Crystal  Symmetry  System  Functional  Remark  Result  experimental value
CsLuTe2  P6_3/mmc, no. 194  (11-20) slab, 8.8 Å thick layer  HSE  -  calculated smallest direct gap 2.575 eV  -
AsLaNZn  P6_3mc, no. 186  (11-20) slab, 10.0 Å thick layer  r²SCAN+SOC  -  work function 4.16 eV  -
S5Se3Sn3Zr  P3m1, no. 156  -  HSE06+D3  -  lattice constant a 3.713 Å; lattice constant c 24.83 Å  -
In2Se5  I4/m, no. 87  -  r²SCAN  -  calculated widest gap near the Fermi level 1.647 eV; calculated gap between filled and empty levels 1.647 eV  -
Ti3CS  Cmcm  neutral O interstitial, 30-atom cell, from the pure elements  GGA-PBEsol  -  defect formation energy -2.98 eV  -
CaHf2Ir2  I4/mmm  -  PET-OMat-S (machine-learned potential)  -  elastic constant C44 26.36 GPa; Poisson's ratio (Hill average) 0.365; longitudinal speed of sound in a polycrystal 3.710 km/s; transverse speed of sound in a polycrystal 1.711 km/s; elastic Debye temperature 204.0 K  -
rocksalt gallium mononitride  -  (110) slab, 7.5 Å thick layer  HSE  -  calculated smallest direct gap 0.465 eV  bulk GaN (wurtzite, P63mc): band gap = 3.4 eV (at Γ)
Ba2NbO6Tl  R-3, no. 148  -  r²SCAN  -  lattice constant a 5.971 Å; lattice constant c 14.54 Å  -
In3RhSn2Sr3  P31m, no. 157  neutral Sn vacancy (VSn), 27-atom supercell, referenced to the pure elements  N12  doubtful: it includes the strain energy of another functional's geometry  defect formation energy 1.05 eV  -
Al26P27Te  F-43m, no. 216  -  r²SCAN+D3(BJ)-ATM  doubtful  largest spin moment on one atom 0.046 μB  -
zinc orthosilicate-II  -  Mn substituting for Si (MnSi), 1 out of 4  HSE  -  calculated gap between filled and empty levels 2.005 eV; net spin moment of the cell 3 μB; largest spin moment on one atom 2.790 μB  -
Ge4La3Pt4  Immm, no. 71  neutral Ge vacancy (VGe) (3-fold site), 33-atom host supercell  r²SCAN  -  density of states within about 0.4 eV of the Fermi level 0.608 states/eV per atom  -
ordered Rb0.5Li0.5Br  Immm, no. 71  (100) slab, 8.5 Å thick layer  HSE  -  surface energy 0.20 J/m²  -
CHfSZr  R3m, no. 160  (11-20) slab, 8.4 Å thick layer  HSE  -  work function 3.40 eV  -
AlCr2InSe6  Cm, no. 8  -  vdW-DF-cx  -  net moment 0.60 μB per atom  -
manganese aluminum  Pm-3m, no. 221  Ag substituting for Al (AgAl), 1 out of 16  GGA-PBEsol  -  substitution energy 1.87 eV  -
Ir3La2Si4Ta  P-4m2, no. 115  Nb substituting for Ta (NbTa), 1 out of 4  r²SCAN  -  density of states within about 0.4 eV of the Fermi level 0.555 states/eV per atom  -
Cd3Mg3S5Te  Cm, no. 8  As substituting for S (AsS) (site 3 of 5), 1 out of 15  r²SCAN  -  substitution energy 2.52 eV  -
Ba2MgO6S  Fm-3m, no. 225  (110) slab, 11.0 Å thick layer  DFT-LDA  -  ionization potential 5.26 eV  -
Al6P3As2Sb  Cm  Hg substituting for Al (site 4 of 6), 1 in 36  r²SCAN+D3(BJ)-ATM  doubtful: the moment doesn't fit the electron count, so bands are partly filled on this k-mesh  net spin moment of the cell 0.756 μB; largest spin moment on one atom 0.063 μB  -
CoCu8  I4/mmm, no. 139  (001) slab, 5.3 Å thick layer  HSE12s  -  net moment 0.20 μB per atom  -
Hf3N5TiZr  R3m, no. 160  C substituting for N (CN) (site 2 of 5), 1 out of 20  r²SCAN+SOC  -  density of states within about 0.4 eV of the Fermi level 0.318 states/eV per atom  -
Mg2Sn5  P4/mbm  (100) surface, 10.4 Å film  DFT-LDA  doubtful: it includes the strain energy of another functional's geometry  surface energy 0.58 J/m²  -
barium magnesium tetrafluoride  Cmc2_1, no. 36  (010) slab, 7.3 Å thick layer  r²SCAN  -  calculated smallest direct gap 7.656 eV  bulk BaMgF4 (Cmc21): optical gap = 9.5 eV (absorption onset from transmission and excitation spectra)
Ag2In2Sn  P4/mbm, no. 127  -  GGA-PBEsol  -  volume 21.8 Å³ per atom  -
germanium disulphide  Fdd2, no. 43  (010) slab, 9.4 Å thick layer  HSE  -  calculated band gap 2.61 eV  bulk GeS2 (amorphous): optical gap = 3.07 eV
Ba3S4Sn  Pmm2, no. 25  neutral S vacancy (VS) (next to 5 Ba and 1 Sn), 32-atom supercell, referenced to the pure elements  r²SCAN+D3(BJ)-ATM  doubtful: it includes the strain energy of another functional's geometry  defect formation energy 4.14 eV  -
BaPb4Se5  Immm, no. 71  -  GGA-PBEsol  doubtful  hole mass (harmonic mean over directions) 0.224 m_e  -
ordered MoSe1.8Te0.2  Cm, no. 8  sheet, number of layers: 1  rev-vdW-DF2  doubtful  electron affinity 4.11 eV  -
GaScY  P4/nmm, no. 129  -  PBEsol+SOC  -  density of states within about 0.4 eV of the Fermi level 1.268 states/eV per atom  -
Ge6TaV2  C222, no. 21  -  HISS  -  density of states within about 0.4 eV of the Fermi level 0.277 states/eV per atom  -
AgPdSn4  P4/mmm, no. 123  (101) slab, 3.8 Å thick layer  rev-vdW-DF2  doubtful  density of states within about 0.2 eV of the Fermi level 0.564 states/eV per atom  -